Calculated properties

tetragonal La2SbO2 (space group I4/mmm), (101) facet, 11.5 Å film by vdW-DF-cx → theoretical bandgap energy 0.00 eV; vs measured: La2SbO2 (anti-ThCr2Si2 type tetragonal, I4/mmm): band gap = 0.17 eV (film, optical absorption)
monoclinic TaSiC2 (space group Cm), (010) facet, 8.1 Å film by rev-vdW-DF2 → theoretical bandgap energy 0.00 eV
Cs3RbF8 (space group Immm) by HSE06 hybrid DFT → theoretical bandgap energy 0.00 eV
trigonal Ag2AuIn intermetallic (space group P3m1), (11-20) facet, 7.5 Å film by DFT (PBEsol) → theoretical bandgap energy 0.00 eV
rhombohedral platinum silver boride Pt2AgB (space group R3m) by HISS → theoretical bandgap energy 0.00 eV
rhombohedral PdCoGe2Si2 (space group R3m) by HSEsol → theoretical bandgap energy 0.00 eV
V3Cr3Ge2 (space group R32), (10-10) surface, 3.8 Å film by HSE06 hybrid DFT → theoretical bandgap energy 0.00 eV
cubic Ti2CrIr intermetallic (space group Fm-3m) by WC → theoretical bandgap energy 0.00 eV
triclinic cadmium magnesium zinc oxide CdMg3ZnO5 (space group P1) by HSE06 hybrid DFT → theoretical bandgap energy 3.41 eV
orthorhombic BiPO4 (space group Cmcm), (100) facet, 3.5 Å film by HSEsol → theoretical bandgap energy 4.65 eV; vs measured: BiPO4 (P21/c): optical gap = 3.8 eV (from a Tauc plot for an indirect gap, at an unstated temperature, by diffuse reflectance, on a powder)
tetragonal TaPt intermetallic (space group P4/nmm), (110) facet, 9.4 Å film by SCAN+rVV10 → theoretical bandgap energy 0.00 eV; vs measured: bulk TaPt (phase not stated): band gap = 0 eV (a metal, no gap)
rhombohedral In5P4As (space group R-3m), (11-20) facet, 7.7 Å film by HISS → theoretical bandgap energy 0.00 eV
tetragonal lanthanum rhodium palladium silicide LaRhPdSi2 (space group I-4m2), (100) facet, 4.1 Å film by HSE06 hybrid DFT → theoretical bandgap energy 0.00 eV
tetragonal Sc4PdGa3 intermetallic (space group P4/mmm) by HSE12 → theoretical bandgap energy 0.00 eV
Pd3In (space group P63/mmc) by HISS → theoretical bandgap energy 0.00 eV
CaNbBi2O8 (space group Cmmm), (010) surface, 10.7 Å film by r2SCAN+D3(BJ) → theoretical bandgap energy 0.00 eV
monoclinic calcium palladium antimonide Ca2Pd6Sb (space group C2/m), (100) facet, 9.5 Å film by DFT-LDA → theoretical bandgap energy 0.00 eV
FeSO4 (space group Pmn21), (100) surface, 5.9 Å film by HSE06 hybrid DFT (remark: not the ground state) → theoretical bandgap energy 4.15 eV
monoclinic niobium oxide Nb2O5 (space group P21/m) by r2SCAN+rVV10 → theoretical bandgap energy 3.25 eV; vs measured: Nb2O5 (amorphous): band gap = 3.4 eV
orthorhombic Ca3Sn5 intermetallic (space group Cmcm) by DFT (PBEsol) → theoretical bandgap energy 0.00 eV
ScAlGe (space group Cmcm) by MVS → theoretical bandgap energy 0.00 eV
tetragonal MgY2Au intermetallic (space group P4/mmm), (110) facet, 10.4 Å film by r2SCAN+D3(BJ)-ATM → theoretical bandgap energy 0.00 eV
SnO (space group Pca21) by r2SCANh → theoretical bandgap energy 2.40 eV; vs measured: SnO (P4/nmm): band gap = 0.7 eV (indirect, optical absorption)
orthorhombic zirconium ruthenium germanide ZrRuGe (space group Pnma) by SCAN → theoretical bandgap energy 0.00 eV
monoclinic gadolinium ruthenium oxide GdRuO4 (space group P21/c) by PBEsol+SOC (remark: not the ground state) → theoretical bandgap energy 0.15 eV
PdZrAs2 (space group P4/nmm), (100) surface, 5.8 Å film by HSE06 hybrid DFT → theoretical bandgap energy 0.00 eV
hexagonal BaGa3 intermetallic (space group P63/mmc), (10-11) facet, 3.6 Å film by HSE06 hybrid DFT → theoretical bandgap energy 0.49 eV
orthorhombic Rb2K4AsBi (space group Amm2) by r2SCANh → theoretical bandgap energy 0.57 eV
trigonal Pb2MgSSe2 (space group P3m1), (11-20) facet, 8.2 Å film by sX-LDA → theoretical bandgap energy 1.93 eV
tetragonal Ti4Zr2Co5Rh intermetallic (space group I4/mmm) by HSE06 hybrid DFT → theoretical bandgap energy 0.00 eV
BaSr4Ca8 (space group C2/m), (010) surface, 8.5 Å film by HSE06 hybrid DFT → theoretical bandgap energy 0.00 eV
monoclinic SnPbSTe (space group Cm) by HSE06 hybrid DFT → theoretical bandgap energy 0.69 eV